Simulation summary

Within DFT (r2SCAN), Pt$_2$AuAl (P4/nmm, tetragonal) is found to have a volume of 15.3 Å³ per atom.

In$_4$SbAsP$_2$ (C2, monoclinic) was studied in r2SCAN+rVV10, where its volume equals 28.2 Å³ per atom.

Within hybrid DFT (HSE06), Ga8Al7PbAs15S (Cm) is found to have a volume of 23.4 Å³ per atom.

Within DFT (LDA), PdCu$_5$Sb$_3$ (Pmmn, orthorhombic) is found to have a volume of 15.6 Å³ per atom.

Within DFT (r2SCAN), CsB$_4$O$_6$ (R$\bar{3}$, rhombohedral) is found to have a volume of 13.1 Å³ per atom.

Sc2ZrIrPt2Sb3 (Imm2) was studied in hybrid DFT (HSE06), where its volume equals 21.1 Å³ per atom.

Rb5Sc5In8O21 (P1) was studied in r2SCANh, where its volume equals 15.3 Å³ per atom.

rock-salt SrO (Fm-3m) was studied in hybrid DFT (HSE06), where its volume equals 17.1 Å³ per atom. Experiment gives it a volume of 17.01 Å³/atom (diffraction).